Simulation summary

GaAlB3N5 (R3m)
functional: HSEsol
electron effective mass m*: 0.43 m0

SnSiO4 (I-4), -1.2% uniaxial strain along [100]
functional: DFT (PBEsol)
ΔE vs. the undeformed cell: 0.370 meV per atom
σ_uniaxial (tensile > 0): -0.404 GPa

Ca4La4IrRu (I4/mmm)
functional: DFT (PBEsol)
remark: without LO-TO splitting
highest-frequency Γ mode without LO–TO splitting: 217 1/cm

LuNi4Al (F-43m)
functional: HSE06 hybrid DFT
bulk modulus: 155 GPa

Zr3VC2N2 (R-3m)
functional: PBEsol+DMFT
remark: not the ground state
largest long-lived d-shell local moment in the paramagnetic state: 1.760 Bohr magnetons
largest unscreened (instantaneous) d-shell local moment: 2.279 Bohr magnetons
mass enhancement factor: 3.509

In4HgSeTe2 (P2/m)
functional: DFT (PBEsol)
remark: without LO-TO splitting
highest-frequency Γ mode without LO–TO splitting: 125 1/cm

Rh2CuSn (P4/mmm)
functional: DFT (PBEsol)
orientationally averaged ρλ figure of merit: 17.13 10⁻¹⁶ Ω m²
resistivity–mean free path product in the basal plane: 17.42 10⁻¹⁶ Ω m²
c-axis resistivity–mean free path product: 16.58 10⁻¹⁶ Ω m²
Voigt-Reuss-Hill Poisson ratio ν_VRH: 0.353
polycrystalline longitudinal sound velocity: 5.089 km s⁻¹
polycrystalline shear wave velocity: 2.424 km s⁻¹

LaBiAl2O6 (Imm2), ε_[100] = -1.5%, uniaxial
functional: DFT-LDA
ΔE vs. the undeformed cell: 2.566 meV per atom
σ_uniaxial (tensile > 0): -5.247 GPa

Ti4C5 (I4/m)
functional: GFN1-xTB (tight binding)
cell volume per atom: 10.6 Å^3/atom

rhombohedral graphite (carbon) (R-3m), under +2.25% shear between [1-100] and [11-20]
functional: DFT-LDA
remark: without LO-TO splitting
highest-frequency Γ mode without LO–TO splitting: 1603 1/cm
measured: unstrained C (diamond, Fd-3m): highest zone-centre phonon = 1332 cm⁻¹ (single crystal, T2g, Raman)

BaSrSc2Se6 (Cm)
functional: DFT-LDA
remark: doubtful: it includes the strain energy of another functional's geometry
E_form: -1.60 eV/atom

ScSn3C3N (Pm)
functional: SevenNet-0 (machine-learned potential)
cell volume per atom: 15.9 Å^3/atom

HfAgGa (P-6m2)
functional: r2SCAN meta-GGA
mass density: 11.06 g/cm³
average nearest-neighbor distance: 2.722 Å
a: 4.468 Å
lattice constant c: 3.092 Å
⟨dNN⟩ (Ga site, 3-fold coordination): 2.580 Å

Sc3TiN4 (Cmmm)
functional: AM05
density of states within about 0.2 eV of the Fermi energy: 0.181 states/eV per atom

Sb2Te5 (C2/m)
functional: DFT-LDA
cell volume per atom: 34.5 Å^3/atom

Ca3Zr2TiN6 (C2/m)
functional: DFT (PBEsol)
wavenumber of the lowest-lying optical phonon at the Brillouin zone centre (negative if imaginary): -31.81 1/cm

Ca6Mg3CdAl2 (I4mm)
functional: r2SCAN meta-GGA
mass density: 2.320 g/cm³
average nearest-neighbor distance: 3.302 Å
a: 5.386 Å
lattice constant c: 23.67 Å
avg. distance from Mg to its 14 NNs: 3.598 Å
avg. distance from Cd to its 14 NNs: 3.570 Å

M-yttrium orthotantalate (C2/c)
functional: HSE06 hybrid DFT
theoretical smallest direct gap: 5.912 eV
measured: band gap = 5.0 eV (transmittance)

UNI (P4/nmm)
functional: HSE06+D3(BJ)
remark: doubtful
theoretical energy band gap: 0.80 eV

Mn7Pd (Im-3m)
functional: HSE06 hybrid DFT
E_form: 0.03 eV/atom

GaB3As2PSb (Cm)
functional: DFT (PBEsol)
remark: doubtful: the gap is so narrow that the bands may be crossed or inverted
theoretical energy band gap: 0.08 eV

SC16 gallium monoarsenide
functional: N12
cell volume per atom: 20.6 Å^3/atom
measured: GaAs (F-43m): volume = 22.59 Å³/atom (diffraction)

CuC2N2Se2 (P-1), cell parameters taken from CuC2N2S2
functional: r²SCAN+D3(BJ)
net magnetic moment μ: 0.14 Bohr magnetons per atom

KAgF2 (R-3m)
functional: DD-r²SCANH
theoretical energy band gap: 6.46 eV

Mg2PbGeP2As2 (C2)
functional: r2SCAN meta-GGA
E_form: -0.31 eV/atom

Ag5InO4 (P2/m)
functional: DFT-LDA
density of states within about 0.2 eV of the Fermi energy: 0.405 states/eV per atom

Bi3InO (Pm-3m)
functional: DFT-LDA
remark: doubtful
wavenumber of the lowest-lying optical phonon at the Brillouin zone centre (negative if imaginary): -28.04 1/cm

In4AlN5 (I-4m2)
functional: DFT (PBEsol)
E_form: -0.24 eV/atom

HfNiCuIn (F-43m), -3% equibiaxial strain in (001)
functional: PET-OMat-S (machine-learned potential)
wavenumber of the lowest-lying optical phonon at the Brillouin zone centre (negative if imaginary): 129.3 1/cm

RbLi2As (Fm-3m)
functional: PET-MAD-S 1.6 (machine-learned potential)
E_form: -0.48 eV/atom

Cs2TeSOF4 (Cm)
functional: HSE06 hybrid DFT
remark: doubtful
hole conductivity effective mass (directional harmonic mean): 4.245 m0

Hf3RhCu2 (P4/mmm)
functional: r2SCAN meta-GGA
density of states within about 0.2 eV of the Fermi energy: 1.011 states/eV per atom
intraband plasma frequency ωp (isotropic average): 4.187 eV
ab-plane unscreened plasma frequency: 4.557 eV
unscreened plasma frequency along c: 3.326 eV
orientationally averaged ρλ figure of merit: 9.376 10⁻¹⁶ Ω m²
resistivity–mean free path product in the basal plane: 8.531 10⁻¹⁶ Ω m²